First-principles data

[r²SCAN] Na2O5Si2 (Ccc2): volume per atom = 13.7 Å^3/atom [experiment: Na2O5Si2 (P21/c): volume 13.09 Å³/atom (diffraction)]
[r²SCAN] Cr3S6Zr (C2/m): volume per atom = 18.8 Å^3/atom
[r²SCAN] Li6Rh2Sn (P6/mmm): volume per atom = 14.5 Å^3/atom
[r²SCAN] Fe4Ge2Y (Pnnm): volume per atom = 15.1 Å^3/atom
[GGA-PBE] CFeY (P4/nmm): volume per atom = 14.8 Å^3/atom
[r2SCAN+rVV10] CuNiS6 (Pnn2): volume per atom = 16.9 Å^3/atom
[r²SCAN] O2Ti (P-3m1): volume per atom = 10.4 Å^3/atom [experiment: O2Ti (P42/mnm): volume 10.38 Å³/atom (diffraction)]
[GGA-PBE] Mn2Pt3 (I4/mmm): volume per atom = 14.8 Å^3/atom
[r²SCAN] CoCs2F5 (Fmm2): volume per atom = 23.8 Å^3/atom
[r²SCAN] Ag3Sb (Pm-3m): volume per atom = 19.3 Å^3/atom [experiment: Ag3Sb (Pmm2): volume 18.69 Å³/atom (diffraction)]
[r²SCAN] O6OsRb2Ta (Fm-3m): volume per atom = 12.7 Å^3/atom
[r²SCAN] Ca3Ge2P4 (P2_1/c): volume per atom = 22.7 Å^3/atom [experiment: volume 22.60 Å³/atom (diffraction)]